Simulation summary

DFT-PBEsol gives LiC (Immm) (-1.5% biaxial strain in the (100) plane) an average electron effective mass of 0.56 m_e.
DFT-PBEsol gives an ultrathin sheet of ordered SnSe0.25S1.75 an average electron effective mass of 0.36 m_e.
DFT-PBEsol gives body-centered tetragonal zinc oxide an average electron effective mass of 0.15 m_e. Experimentally, ZnO (P63mc) has an electron mass of 0.3 m_e.
MS2 predicts that SnGe2SiO8 (C2/m, #12) (-1% biaxial strain parallel to (001)) has an average electron effective mass of 0.26 m_e.
GFN1-xTB (tight binding) predicts that HfSi5N8 (I-4, #82) has an average electron effective mass of 4.36 m_e.
DFT-r2SCAN gives HfGe2SiO8 (C2/m, #12) an average electron effective mass of 0.37 m_e.
DFT-PBE gives KBiTi2O6 (Amm2, #38) an average electron effective mass of 2.57 m_e.
DFT-PBE gives NaLiNb2O6 (R3, #146) an average electron effective mass of 1.18 m_e.
DFT-PBEsol gives ordered Ga0.25Al0.75N (P-43m, #215) ([001], [110] shear strain component = +3.6%) an average electron effective mass of 0.43 m_e.
DFT-PBEsol predicts that ordered Si2.5Ge0.5P4 (Cc, #9) has an average electron effective mass of 0.41 m_e.
DFT-PBEsol gives NaCrO2 (C2/m) (remark: doubtful) an average electron effective mass of 1.52 m_e.
DFT (LDA) gives ordered In0.125Ga0.875P (P3m1, #156) (+3% biaxial strain parallel to (0001)) an average electron effective mass of 0.16 m_e.
PBE+D3 gives In2Al5P2As5 (R3m, #160) (remark: doubtful) an average electron effective mass of 0.09 m_e.
LAK gives Ga4BAs5 (R3m, #160) (remark: doubtful: the gap is so narrow that the bands may be inverted) an average electron effective mass of 0.08 m_e.
GLLB-SC gives pyrite-type RuS2 (Pa-3) (at 9 GPa) an average electron effective mass of 0.41 m_e.
DFT-PBEsol predicts that YInGa4Al2N8 (Pm) (+2.4% uniaxial strain along [100]) has an average electron effective mass of 0.18 m_e.
TPSS predicts that HfSi7C8 (Pm, #6) has an average electron effective mass of 0.59 m_e.
revPBE gives Cu2AlGaO4 (P312, #149) an average electron effective mass of 0.56 m_e.
LDA (VWN) predicts that zinc-blende ZnSe (+1.2% biaxial strain parallel to (001)) has an average electron effective mass of 0.08 m_e. Experimentally, unstrained ZnSe (F-43m) has an electron mass of 0.142 m_e (from low-temperature measurements).
r2SCAN+D3(BJ) gives Mg2Zn3O5 (Imm2) (-2.25% biaxial strain in the (001) plane) an average electron effective mass of 0.28 m_e.
r2SCAN+D3(BJ) gives In3TeSeS (Cm, #8) (external pressure of 3 GPa) an average electron effective mass of 0.15 m_e.
PBE+U gives Ca2SnTiO6 (Pmm2) an average electron effective mass of 0.60 m_e.
DFT-PBEsol gives Ca2HfSnO6 (Amm2) an average electron effective mass of 0.38 m_e.
PBE+D3(BJ) predicts that MgSn3O4 (P4mm, #99) (in the CdSn3O4 lattice) has an average electron effective mass of 0.43 m_e.
DFT (LDA) gives GeSi2N4 (Cc, #9) (-1.5% biaxial strain parallel to (001)) an average electron effective mass of 1.02 m_e.
DFT (LDA) predicts that YAlN2 (R-3m, #166) (remark: doubtful: the gap is so narrow that the bands may be inverted) has an average electron effective mass of 0.27 m_e.
DFT-PBEsol gives Zn2TiGeO6 (R3, #146) an average electron effective mass of 1.58 m_e.
GLLB-SC gives HfTiS2Se2 (C2, #5) an average electron effective mass of 1.41 m_e.
DFT-PBE predicts that Ba3Hf2SnO9 (P-3m1, #164) has an average electron effective mass of 0.71 m_e.
DFT-r2SCAN gives Cs3Na2Br5 (I4/mmm) an average electron effective mass of 0.40 m_e.
DFT-PBEsol predicts that 4H-silicon carbide (P63mc, #186) has an average electron effective mass of 0.35 m_e. Experiment gives it an electron mass of 0.36 m_e (4H, 300 K).
DFT-PBEsol predicts that GaAl2B2As5 (Imm2) (remark: doubtful: the gap is so narrow that the bands may be inverted) has an average electron effective mass of 0.36 m_e.